Computed values

r2SCAN run on α-O4SnW, +0.5% biaxial strain in the (001) plane finished: V/N = 13.9 Å^3/atom; vs expt.: unstrained O4SnW (Pnna): volume = 13.65 Å³/atom (diffraction)
PBEsol run on Br6CsMgSb (P312), at 3 GPa finished: V/N = 32.1 Å^3/atom